* Mg$_{2}$ZnO$_{3}$ (space group P$\bar{3}$m1, No. 164), biaxial ε$_{∥}$ = +1%, (11$\bar{2}$0) plane: DFT (PBEsol) (remark: without LO-TO splitting) highest-frequency Γ mode without LO–TO splitting 606 1/cm
* LaYTi$_{2}$O$_{6}$ (space group P4/mmm, No. 123): DFT (PBE) average volume per atom 12.0 A^3/atom
* Sc$_{2}$InN$_{3}$ (space group P$\bar{3}$m1, No. 164): DFT (PBE) average volume per atom 12.0 A^3/atom
* Ge3C (space group P-6m2): DFT (PBEsol) E$_{form}$ 0.58 eV/atom
* BaSrZr$_{2}$O$_{6}$ (space group Amm2, No. 38): MACE-MPA-0 (machine-learned potential) (remark: without LO-TO splitting) highest-frequency Γ mode without LO–TO splitting 748 1/cm
* MnGaAlTe4, sheet: DFT (PBEsol) net spin moment 0.63 Bohr magnetons per atom
* GeSSe, sheet, both in-plane lattice constants changed by +4%: DFT (PBE) (remark: doubtful) IP 6.51 eV
* Sn4SSeTe6 (space group Pm, monoclinic): rev-vdW-DF2 average volume per atom 31.3 A^3/atom
* In$_{2}$PI (space group R3m, No. 160), under an applied pressure of 0.5 GPa: PBE+D3(BJ) (remark: doubtful) electron effective mass 0.39 m_e
* Pb5C4Ge (space group Imm2): PET-OMat-S (machine-learned potential) Hill shear modulus 41.51 GPa, Young's modulus (Voigt–Reuss–Hill average) 103.3 GPa, ν (Hill average) 0.244, isotropic aggregate V$_{P}$ 3.707 km s⁻¹, transverse acoustic velocity v$_{T}$ in polycrystalline form 2.156 km s⁻¹, θ$_{D}$ from elastic constants 256.1 K
* ScAlN$_{2}$ (space group Pna2$_{1}$, No. 33): RPBE total energy with respect to the P3m1 structure -68.18 meV/atom
* SrSnTi2Se6 (space group P4/mmm), at 6 GPa: DFT (PBE) cell length a 4.874 angstrom, cell length c 9.748 angstrom, ρ 5.563 g cm⁻³, mean nearest-neighbour distance 2.634 angstrom, minimum distance from Sr to its nearest neighbors 3.447 angstrom, longest Sr–X distance (X = first-shell neighbor) 3.492 angstrom
* rock-salt lanthanum monosulfide: MS2 B$_{0}$ 87 GPa; vs experimental value: bulk modulus = 89 GPa
* TaNbC2 (space group P-6m2), -2.4% biaxial strain in the (11-20) plane: PET-OMat-S (machine-learned potential) ΔE vs. the undeformed cell 24.06 meV/atom, half-trace of the in-plane stress tensor (compression negative) -13.58 GPa
* carbon dioxide (CO$_{2}$) (space group P3$_{2}$21, No. 154): DFT (PBE) ρ 3.317 g cm⁻³, mean nearest-neighbour distance 1.401 angstrom, cell length a 4.066 angstrom, cell length c 4.615 angstrom, shortest C nearest-neighbor distance 1.401 angstrom; vs experimental value: CO2 (solid, Pa-3): density = 1.56 g/cm³ (solid)
* LiV$_{2}$O$_{5}$ (space group Pmn2$_{1}$, No. 31): PBE+U net spin moment 0.12 Bohr magnetons per atom
* ScSbSe$_{2}$Te$_{2}$ (space group P$\bar{6}$m2, No. 187): rev-vdW-DF2 E$_{form}$ -0.55 eV/atom
* MgSnSTe (space group P4/mmm, No. 123), under an applied pressure of 2 GPa: DFT (PBE) volume strain ε$_{V}$ -3.673 %
* CdZnO$_{2}$ (space group P3m1, No. 156), constrained to the MgZnO$_{2}$ lattice: MACE-MPA-0 (machine-learned potential) lowest zone-centre optic mode frequency (negative when imaginary) 35.74 1/cm
* CsAgF2 (space group P4/mmm): PBE+D3 electron effective mass 0.46 m_e
* aluminum tantalate (AlTaO$_{4}$) (space group I4$_{1}$md, No. 109): GLLB-SC theoretical band gap E$_{g}$ 5.12 eV
* LiFeHf$_{2}$O$_{6}$ (space group Amm2, No. 38): r2SCAN meta-GGA (remark: not the ground state) ρ 6.291 g cm⁻³, mean nearest-neighbour distance 1.944 angstrom, cell length a 7.991 angstrom, b-axis lattice constant 5.575 angstrom, average nearest-neighbor distance at the 20-coordinate Li site 3.306 angstrom
* RhCu (space group P3m1): DFT (PBEsol) electronic DOS in a window of about ±0.2 eV centered on the Fermi energy 1.040 states/eV per atom, ⟨v$_{F}$⟩ 3.421 10⁵ m/s, direction-averaged Drude plasma frequency 5.782 eV, in-plane Drude plasma frequency 6.105 eV, unscreened plasma frequency along c 5.074 eV, ⟨ρλ⟩ (orientational average) 7.171 10⁻¹⁶ Ω m²
* Sb2Se3 (space group Pnma), -0.75% biaxial strain in the (100) plane: PBE+D3(BJ) cell length a 11.76 angstrom, b-axis lattice constant 3.959 angstrom, cell length c 11.23 angstrom, ρ 6.103 g cm⁻³, mean nearest-neighbour distance 2.693 angstrom, minimum distance from Sb to its nearest neighbors 2.646 angstrom; vs experimental value: Sb2Se3 (Pnma): a = 11.77, b = 3.962, c = 11.62 Å (diffraction, on the paper's own axes); unstrained Sb2Se3 (orthorhombic, Pnma): density = 5.81 g/cm³